Simulation summary

* Heusler Pd2MnSn: rev-vdW-DF2 V/N 16 Å³ per atom [observed: volume 16.25 Å³/atom (diffraction)]
* ferroelectric LiTaO3, with r2SCAN cell and atomic positions: DD-RSH-CAM with spin-orbit coupling computed smallest direct band-gap energy Eg,dir 6.50 eV [observed: smallest direct gap 4.9 eV (298 K)]
* dolerophanite (Cu2O(SO4)): r2SCAN meta-GGA V/N 12 Å³ per atom [observed: volume 11.94 Å³/atom (diffraction)]
* MnI2 (space group P-3m1): HSE06 hybrid DFT spin magnetic moment μS on the manganese atom 4.62 μB [observed: ordered moment 4.6 μB (hexagonal, for Mn, neutron diffraction)]
* NaSi3BO8 (space group P-1): revTPSS lattice parameter a 6.865 Å, b 7.252 Å, unit-cell parameter c 7.504 Å, lattice angle α 114.88 °, interaxial angle β 100.87 °, lattice angle γ 106.97 ° [observed: a = 7.839, b = 12.373, c = 6.807 Å (triclinic feldspar, B ordered in T1o, single crystal, 300 K, C-1 setting, single-crystal X-ray diffraction, on the paper's own axes)]
* SrB4O7 (space group Pmn2_1): RPBE heat of formation -2.4 eV per atom [observed: formation enthalpy -3332.6 kJ/mol (orthorhombic, 298 K)]
* CsCdInTe3 (space group C2/c): r2SCANh computed VBM–CBM gap 2.2 eV [observed: band gap 1.78 eV (direct)]
* Ag2In2GeSe6 (space group Cc): r2SCAN0 computed smallest direct band-gap energy Eg,dir 2.42 eV [observed: band gap 1.62 eV (100 K, optical absorption edge)]